Computed values

Formula, Symmetry, System, Theory, Remark, Result, expt.
thenardite-type cadmium orthosilicate (001), -, 5.9 Å thick film, PBEsol, -, calculated Eg (direct) 1.429 eV, -
SrAg2Te2, C2/c, "(010) surface, 8.8 Å film", HISS, -, calculated Eg (direct) 2.115 eV, -
LiCN4H2O, P-1, "two-dimensional structure, layer count 2", mBEEF, -, calculated Eg (direct) 4.794 eV, -
AlCd2AgS4 (100), I-42m, 11.5 Å thick film, HSE03, -, calculated Eg (direct) 2.195 eV, -
β-NaFeO2-type magnesium tin nitride (100), -, 5.9 Å thick film, HSE06, -, calculated Eg (direct) 1.610 eV, "bulk MgSnN2 (alloy, Fm-3m): band gap 2.3 eV"
PbO2, I4/m, "(110) surface, 15.9 Å film", HSE06, -, calculated Eg (direct) 1.644 eV, -
Na2CdSTe, P3m1, "(11-20) surface, 9.1 Å film", HSE06, -, calculated Eg (direct) 2.611 eV, -
Rb2YScS4, -, "(11-20) film, about 8 Å thick, with Cs for the outermost Rb", PBEsol, -, calculated Eg (direct) 2.136 eV, -
PtSn2HfSe8, Cm, "two-dimensional structure, layer count 2", rev-vdW-DF2, -, calculated Eg (direct) 0.861 eV, -
CuBa2LiP2 (11-20), P-6m2, 10.7 Å thick film, r²SCAN+D3(BJ), -, calculated Eg (direct) 0.948 eV, -
Zn2MgO3, C222_1, -, r2SCAN, -, calculated Eg (direct) 2.046 eV, "Zn2MgO3 (alloy, P63mc): band gap 3.99 eV (film, optical transmission)"
InSbSSe2, P3m1, "two-dimensional structure, layer count 2", r²SCAN+D3(BJ), -, calculated Eg (direct) 0.840 eV, -
Sr2YTaO6, P21/c, "(010) surface, 5.9 Å film", r²SCAN+D3(BJ)-ATM, -, calculated Eg (direct) 3.651 eV, "bulk Sr2YTaO6 (P21/c): optical gap 4.7 eV (at room temperature, from the onset of optical absorption)"
CsHSe (11-20), R3m, 8.4 Å thick film, sX-LDA, -, calculated Eg (direct) 3.044 eV, -
MoZrSe4, Cm, "two-dimensional structure, layer count 1", HSE03, -, calculated Eg (direct) 0.702 eV, -
Mg2SeTe, R3m, "(11-20) surface, 6.6 Å film", HSE12, -, calculated Eg (direct) 3.507 eV, -
LiNa2PSe4 (100), I-4, 14.2 Å thick film, HISS, -, calculated Eg (direct) 2.923 eV, -
BiAgSF2 (100), Cmcm, 7.6 Å thick film, HSE06, -, calculated Eg (direct) 3.955 eV, -
NbSe2Cl2, P-1, "two-dimensional structure, layer count 2", r²SCAN+D3(BJ)-ATM, -, calculated Eg (direct) 1.307 eV, -
LaCaPTe (11-20), R3m, 6.5 Å thick film, LDA, -, calculated Eg (direct) 0.487 eV, -
LiKO (001), Cmce, 6.4 Å thick film, GW (G0W0@PBE), -, calculated Eg (direct) 3.924 eV, -
CsCaSbCl6, P312, -, HSE06, -, calculated Eg (direct) 4.446 eV, -
GaAuAg2F6 (010), C2/m, 17.1 Å thick film, HSE06, -, calculated Eg (direct) 3.191 eV, -
PbK2SSe (010), P2_1/m, 4.3 Å thick film, r2SCAN, -, calculated Eg (direct) 2.726 eV, -
ScSeCl, Pmmn, "two-dimensional structure, layer count 2", LDA, -, calculated Eg (direct) 1.353 eV, -
2H-cadmium iodide, P-3m1, "two-dimensional structure, layer count 3", LDA, -, calculated Eg (direct) 2.338 eV, "CdI2 (P63mc): smallest direct gap 3.8 eV (at an unstated temperature, by optical reflectivity, on a single crystal)"
TiSe2 (titanium diselenide), R-3m, "two-dimensional structure, layer count 1", HISS+SOC, doubtful, calculated Eg (direct) 0.672 eV, "TiSe2 (P-3c1): band gap 0.11 eV (film, 2 layers, 10 K, ARPES)"
Cs2ZnSnTe4, I-42m, -, HSE06, -, calculated Eg (direct) 2.164 eV; direction-averaged hole mass mh (harmonic mean) 0.565 mₑ, -
MgBrAt, C2/m, "two-dimensional structure, layer count 2", r²SCAN+D4+SOC, -, calculated Eg (direct) 2.890 eV, -
Na2CN2 (disodium cyanamide), C2/m, "(100) face, 7.1 Å thick film", SOGGA, -, calculated Eg (direct) 2.370 eV, -
InGa2AlO6, C2/c, -, vdW-DF2, -, calculated Eg (direct) 2.232 eV, -
ordered Mg0.5Cd0.5S, -, "film with its surfaces parallel to the (010) planes, ~13 Å thick", HISS, -, calculated Eg (direct) 2.778 eV, -